Calculated properties

SnGeSi2O8 [Pm], +1.5% biaxial strain in the (001) plane; SevenNet-l3i5+D3(BJ) (machine-learned potential); mean atomic volume 9.5 Å3/atom
ordered Ge0.2Sn0.8 [R-3m, #166]; DFT-PBEsol; mean atomic volume 32.4 Å3/atom
TaTi [P3m1, #156], at 1.5 gigapascals; PET-OMat-S (machine-learned potential); mean atomic volume 17.9 Å3/atom
Na2Ni3P2Cl2 [C2/c]; PET-OMat-S (machine-learned potential); mean atomic volume 18.4 Å3/atom
ordered Mg0.5Cd0.5Sc2Al [R-3m, #166], biaxially strained by -1% in the (10-10) plane; DFT (LDA); mean atomic volume 19.2 Å3/atom
ordered HfS0.4Se1.6 [P-3m1, #164], biaxially strained by -1.5% in the (0001) plane; PBE+D3(BJ); mean atomic volume 23.1 Å3/atom
tetragonal PbTiO3 [P4mm], +0.5% biaxial strain in the (001) plane; PET-MAD-S 1.6 (machine-learned potential) (remark: doubtful: it relaxed to a cell whose proportions differ from the given one's by over 8%); mean atomic volume 13.0 Å3/atom [experimental value: unstrained PbTiO3 (P4mm): volume = 12.68 Å³/atom (298 K, diffraction)]
L10 GaMn [P4/mmm, #123]; PET-OMat-S (machine-learned potential); mean atomic volume 13.5 Å3/atom
ordered W0.5Mo0.5O3 [Pmma, #51]; DFT-PBE; mean atomic volume 14.4 Å3/atom
HfO4V [P-4m2, #115]; DFT-PBE; mean atomic volume 10.4 Å3/atom
Ge2Si6TaTi2V [C2, #5], -3% axial strain in the [010] direction; PET-OMat-S (machine-learned potential); mean atomic volume 14.1 Å3/atom
Ba3Mn2O8 [R-3m, #166], +1.5% axial strain in the [0001] direction; DFT-PBEsol; mean atomic volume 15.2 Å3/atom [experimental value: unstrained Ba3Mn2O8 (R-3m): volume = 15.53 Å³/atom (295 K, diffraction)]
L11 CuPt [R-3m, #166]; WC; mean atomic volume 13.4 Å3/atom
ordered Nb0.8Ta0.2N [R-3m, #166]; DFT (LDA); mean atomic volume 10.3 Å3/atom
D022 Ni3V, at 6 gigapascals; DFT-PBE; mean atomic volume 11.0 Å3/atom [experimental value: Ni3V (I4/mmm) at ambient pressure: volume = 11.14 Å³/atom (diffraction)]
ordered Mg0.25Cd0.25Zn0.5O [Amm2, #38], +2% axial strain in the [100] direction; DFT-PBE; mean atomic volume 14.1 Å3/atom
rosiaite (O6PbSb2), biaxially strained by +1.6% in the (10-10) plane; r2SCAN+rVV10+SOC; mean atomic volume 14.8 Å3/atom [experimental value: unstrained O6PbSb2 (P-31m): volume = 14.54 Å³/atom (diffraction)]
MgAl3 [Cmmm]; DFT-PBEsol; mean atomic volume 17.5 Å3/atom
KMgAs [P4/nmm]; DFT-PBEsol; mean atomic volume 26.3 Å3/atom
Na4O9P2Ti [Cmme, #67], -1% axial strain in the [001] direction; DFT-r2SCAN; mean atomic volume 12.8 Å3/atom
hexagonal PbPt; DFT-PBE; mean atomic volume 23.1 Å3/atom [experimental value: volume = 21.49 Å³/atom (diffraction)]
Ba2F12TaY [C222, #21], -2% axial strain in the [010] direction; DFT-PBEsol; mean atomic volume 15.3 Å3/atom
Ag3Cu3Sn2 [Pmm2, #25], biaxially strained by +0.75% in the (001) plane; DFT-PBEsol; mean atomic volume 16.2 Å3/atom
LaMnOSb [P4/nmm, #129]; DFT-PBE (remark: not the ground state); mean atomic volume 21.2 Å3/atom
Br4Nb [C2/m, #12], biaxially strained by +1.5% in the (100) plane; DFT (LDA); mean atomic volume 26.4 Å3/atom [experimental value: unstrained Br4Nb (C2/m): volume = 28.93 Å³/atom (298 K, diffraction)]
CoPt2Si6 [I4/mmm]; AM05; mean atomic volume 14.6 Å3/atom
ordered W0.5Mo0.5S2 [P-6m2, #187], biaxially strained by +4.5% in the (0001) plane; PET-OMAD-S+D3(BJ) (machine-learned potential); mean atomic volume 17.6 Å3/atom
ordered Sn0.5Ge0.5S0.25Se0.75 [Pm, #6], biaxially strained by -1% in the (001) plane; rev-vdW-DF2; mean atomic volume 24.6 Å3/atom
double perovskite Ba2ScNbO6 [Fm-3m], +1.6% biaxial strain in the (001) plane; SCAN; mean atomic volume 14.4 Å3/atom
MgNiTe2 [P-4m2]; revPBE; mean atomic volume 29.8 Å3/atom
ordered InTe0.25Se0.625S0.125 [Pm, #6]; PBE+D3(BJ); mean atomic volume 30.7 Å3/atom
Ga2InO6Sc [R3, #146], biaxially strained by +1% in the (0001) plane; DFT-PBE; mean atomic volume 11.4 Å3/atom